First-principles data

r2SCAN+U predicts that diiron trioxide (C2/m) has a compression modulus of 163 GPa. In the lab, Fe2O3 (corundum type, R-3c) shows a bulk modulus of 219 GPa (single crystal, 300 K, single-crystal X-ray diffraction).
r2SCAN+D4 predicts that Li2HgGaGeSb (P3m1) has a formation energy of -0.27 eV per atom.